DFT results

InGaO3 [R-3], -1.5% uniaxial strain along [11-20] / PET-OMat-S (machine-learned potential) / atomic volume 11.6 Å³ per atom [expt.: unstrained InGaO3 (P63/mmc): volume 11.42 Å³/atom (diffraction)]
NbO6Sr2Ti [P4/mmm, tetragonal] / DFT-LDA / atomic volume 12.1 Å³ per atom